Computed values

1. CaHfSb2S2 (P4mm): PET-MAD-S 1.6 (machine-learned potential) cell volume per atom 23 Å^3/atom
2. SnGeSi2O8 (P2/m), +1.5% biaxial strain in the (001) plane: SevenNet-l3i5 (machine-learned potential) cell volume per atom 10 Å^3/atom
3. 1T-chromium diselenide: optB88-vdW cell volume per atom 21 Å^3/atom
4. Bi2RuFeO6 (R3), +1% biaxial strain in the (0001) plane: PET-OMat-S (machine-learned potential) cell volume per atom 13 Å^3/atom
5. ordered Ga0.5Al0.5Bi (P-4m2): WC cell volume per atom 32 Å^3/atom
6. Mg2PI (P3m1): PET-OMAD-S (machine-learned potential) cell volume per atom 30 Å^3/atom
7. PdNi3 (C2/m), +1.6% uniaxial strain along [001]: DFT-PBE cell volume per atom 12 Å^3/atom
8. stannous oxide (Cmce): r2SCAN+rVV10 cell volume per atom 17 Å^3/atom; vs lab value: SnO (P4/nmm): volume = 18.13 Å³/atom (296 K, diffraction)
9. GdPd3 (Pm-3m), +0.8% (110) biaxial strain: DFT-PBEsol cell volume per atom 17 Å^3/atom; vs lab value: unstrained GdPd3 (Pm-3m): volume = 16.98 Å³/atom (diffraction)
10. Fe3Co3Si2 (R3m), -4.5% biaxial strain in the (0001) plane: PET-OMat-S (machine-learned potential) cell volume per atom 10 Å^3/atom
11. ordered Cd0.5Zn0.5S (P3m1), +1.5% (0001) biaxial strain: Stillinger-Weber (force field) cell volume per atom 23 Å^3/atom
12. CoPtNi2Si4 (Pm), -1.2% (001) biaxial strain: DFT (LDA) cell volume per atom 12 Å^3/atom